Simulation summary

When PdV4 (space group Fmmm) is calculated with r2SCAN, the formation energy is -0.10 eV per atom.
When ZnHgMg2S4 (space group Cm) (+3% isotropic strain within the (010) plane) is calculated with WC, the onset of strong absorption (10 per μm) is 2.491 eV, the reflectance at 589 nm is 21.57 %, the refractive index at 589 nm is 2.682, the extinction coefficient at 589 nm is 0.347, the refractive index at 193 nm is 2.246 and the extinction coefficient at 193 nm is 1.440.
We ran DD-PBE0 on HgCd3Se4 (space group R3m) and found that its computed smallest direct gap is 0.690 eV.
We ran r2SCAN on AgCa2LiCl6 (space group R3) (at a pressure of 1 GPa) and found that its median energy of the optical transitions is 9.784 eV.
When AgCo (space group R-3m) (-0.8% isotropic strain within the (0001) plane) is calculated with PBEsol, the volume is 13.6 Å³ per atom.
We ran TPSS on Ag3Cd (space group P6_3/mmc) and found that its density of states within about 0.2 eV of the Fermi level is 0.251 states/eV per atom.
When alpha-tellurium(IV) oxide is calculated with LAK, the volume is 15.5 Å³ per atom. In experiments on TeO2 (P41212), the volume is 14.66 Å³/atom (diffraction).
When K2ZrF6 (potassium zirconium fluoride) (space group P-62m) (at the lattice parameters of K2UF6) is calculated with HSE06, the computed band gap is 8.64 eV.
When CrTi3CN (space group Amm2) (at the lattice parameters of Ti3MoCN) is calculated with r2SCAN, the magnetic moment is 0.15 μB per atom.
When InCd2Ag3Ba3Ge6 (space group F222) is calculated with r2SCAN, the lattice constant a is 6.568 Å, the lattice constant b is 11.21 Å, the lattice constant c is 19.66 Å, the density is 6.934 g/cm³, the mean distance to the nearest neighbour is 2.826 Å and the shortest distance from In to its first shell of neighbours is 2.788 Å.
We ran r2SCAN on TaTcIrAl (space group P42/mmc) and found that its density of states within about 0.4 eV of the Fermi level is 0.131 states/eV per atom and its energy relative to the F-43m order is 64.95 meV/atom.
We ran MACE-MPA-0 (machine-learned potential) on Pt6VNb (space group P4/mmm) and found that its bulk modulus is 253 GPa.